First-principles data

* BaSnZr2O6 (Pmm2), Au substituting for Sn, 1 in 4: HSE06@PBE calculated max. energy gap near EF 2.218 eV, calculated highest occupied to lowest unoccupied eigenvalue gap 0.996 eV, total spin moment per cell 1 Bohr magnetons, maximum spin magnetic moment on a single atom 0.239 Bohr magnetons
* cubic SiGe₇ (P4̄3m, no. 215): r²SCAN0 calculated max. energy gap near EF 1.632 eV, calculated highest occupied to lowest unoccupied eigenvalue gap 1.632 eV
* rhombohedral SnGeSeTe (R3m, no. 160), point defect Br_Se, with 14.3% bromine: LDA calculated max. energy gap near EF 0.256 eV, calculated highest occupied to lowest unoccupied eigenvalue gap 0.000 eV
* Mg5ZnO6 (P2/m), neutral O vacancy (site 3 of 4), 24-atom cell: HSE06@PBE calculated max. energy gap near EF 3.191 eV, calculated highest occupied to lowest unoccupied eigenvalue gap 3.191 eV
* GaAl3As4 (Pm), In substituting for Ga, 1 in 4: PBE calculated max. energy gap near EF 1.083 eV, calculated highest occupied to lowest unoccupied eigenvalue gap 1.083 eV; vs experimental value: undoped Ga0.25Al0.75As (alloy, F-43m): band gap 2.0 eV (300 K, indirect, Schottky barrier photoresponse)
* α-BiB₃O₆ (C2, no. 5): PBEsol calculated max. energy gap near EF 3.872 eV, calculated highest occupied to lowest unoccupied eigenvalue gap 3.872 eV; vs experimental value: band gap 4.55 eV (single crystal)
* rhombohedral Tl₃AsS₃ (R3m, no. 160), point defect Te_As, 1 in every 4 substituted: optB86b-vdW calculated max. energy gap near EF 0.636 eV, calculated highest occupied to lowest unoccupied eigenvalue gap 0.000 eV
* rhombohedral PbB₂SnO₆ (R3̄, no. 148): HSE06@PBE calculated max. energy gap near EF 4.779 eV, calculated highest occupied to lowest unoccupied eigenvalue gap 4.779 eV
* hexagonal Mg₂Pd₃O₈ (P6₃mc, no. 186), point defect Au_Pd, 1 in every 6 substituted: PBEsol0 calculated max. energy gap near EF 0.614 eV, calculated highest occupied to lowest unoccupied eigenvalue gap 0.000 eV
* soda niter (NaNO₃), neutral point defect V_Na, calculated in a cell of 40 atoms: LDA calculated max. energy gap near EF 2.849 eV, calculated highest occupied to lowest unoccupied eigenvalue gap 0.000 eV
* wurtzite BP (P63mc), neutral Cu interstitial, 36-atom cell: MS2 calculated max. energy gap near EF 1.021 eV, calculated highest occupied to lowest unoccupied eigenvalue gap 0.000 eV; vs experimental value: undoped BP (F-43m): band gap 2.0 eV (298 K)
* ScCdInO4 (R3m): HSE06 calculated max. energy gap near EF 2.706 eV, calculated highest occupied to lowest unoccupied eigenvalue gap 2.706 eV
* orthorhombic BN (Fmm2, no. 42), point defect C_N, 1 in every 12 substituted: PBE calculated max. energy gap near EF 2.119 eV, calculated highest occupied to lowest unoccupied eigenvalue gap 0.279 eV; vs experimental value: undoped BN (hexagonal, P63/mmc): band gap 6.4 eV (approximate)
* ordered chalcopyrite ZnSnP₂: PBEsol calculated max. energy gap near EF 0.814 eV, calculated highest occupied to lowest unoccupied eigenvalue gap 0.814 eV; vs experimental value: band gap 1.45 eV (chalcopyrite, 300 K, direct, undoped)
* trigonal PbSi₅C₆ (P3m1, no. 156): B3LYP (remark: doubtful: the step to a band edge, which was taken from another method's bands, may not hold here) calculated max. energy gap near EF 1.464 eV, calculated highest occupied to lowest unoccupied eigenvalue gap 1.464 eV
* rhombohedral SiGe (R3m, no. 160), point defect As_Ge (site 3 of 5), 1 in every 20 substituted: r2SCAN calculated max. energy gap near EF 0.303 eV, calculated highest occupied to lowest unoccupied eigenvalue gap 0.000 eV; vs experimental value: Si0.5Ge0.5 (alloy, amorphous): optical gap 1.45 eV (film, hydrogenated a-Si,Ge:H, about 50 at.% Ge, glow discharge, Tauc plot)